{"compound": "La2ScAlO6", "space_group": "P4/mmm", "system": "at 4 GPa", "method": "MACE-MPA-0 (machine-learned potential)", "mean atomic volume [Å3/atom]": 12.0}
{"compound": "Na3Li3Bi2", "space_group": "P3m1", "method": "PBE", "mean atomic volume [Å3/atom]": 26.5}
{"compound": "Zn3S2Se", "space_group": "Cm", "system": "-1.6% uniaxial strain along [100]", "method": "PBEsol", "mean atomic volume [Å3/atom]": 20.1}
{"compound": "TiHf2CN2", "space_group": "P-3m1", "method": "vdW-DF-cx", "remark": "doubtful: it includes the strain energy of another functional's geometry", "formation energy per atom [eV per atom]": -1.81}
{"compound": "WGeSiO6", "space_group": "P2", "system": "+0.8% biaxial strain in the (010) plane", "method": "PBE", "theoretical band gap E_g [eV]": 2.86}
{"compound": "AsPSeTe2", "space_group": "R3m", "method": "LDA", "mean atomic volume [Å3/atom]": 24.4}
{"compound": "indium(I) chloride", "space_group": "Cmcm", "method": "LDA", "mean atomic volume [Å3/atom]": 26.2, "measured": "InCl (P213): volume 29.56 Å³/atom (diffraction)"}
{"compound": "In2SbAs", "space_group": "Ima2", "method": "PBEsol", "formation energy per atom [eV per atom]": -0.12}
{"compound": "rock-salt BaS", "space_group": "Fm-3m", "method": "PET-OMAD-S (machine-learned potential)", "mean atomic volume [Å3/atom]": 31.9, "measured": "volume 32.58 Å³/atom (diffraction)"}
{"compound": "KFeTiF6", "space_group": "Imma", "method": "PBE+U", "magnetization M [Bohr magnetons per atom]": 0.56}
{"compound": "GePtS2Se2", "space_group": "P2/m", "system": "on the lattice of HfPtS2Se2", "method": "LDA", "theoretical minimum direct band gap [eV]": 0.467}
{"compound": "WTeSe", "system": "sheet, +1.5% biaxial strain in its plane", "method": "HSE03", "electron affinity [eV]": 3.50}
{"compound": "In2AuSn", "space_group": "P3m1", "method": "PBE", "theoretical density [g/cm^3]": 8.724, "mean distance to the closest neighbouring atom [Å]": 2.983, "mean bond length between the Au site and its 6 nearest neighbours [Å]": 2.876}
{"compound": "AlInGa4P4As2", "space_group": "Cm", "system": "+2% biaxial strain in the (100) plane, other dimensions held", "method": "r2SCAN", "effective mass of electrons [m_0]": 0.10}
{"compound": "iron platinum", "space_group": "R-3m", "method": "PW91", "DOS within ~0.2 eV of E_F [states/eV per atom]": 0.744, "mean magnitude of the group velocity on the Fermi surface [10⁵ m/s]": 4.554, "spin polarization P close to the Fermi level [%]": -49.15, "largest single-site spin moment (m_max) [Bohr magnetons]": 2.860, "measured": "FePt (chemically ordered): ordered moment 2.8 μB (for Fe, neutron diffraction)"}
{"compound": "RuCuAl4", "space_group": "Cmmm", "method": "LDA", "unit cell dimension a [Å]": 4.401, "lattice parameter b [Å]": 8.318, "cell length c [Å]": 4.463, "theoretical density [g/cm^3]": 5.540, "mean distance to the closest neighbouring atom [Å]": 2.561, "shortest Cu nearest-neighbour distance [Å]": 2.545}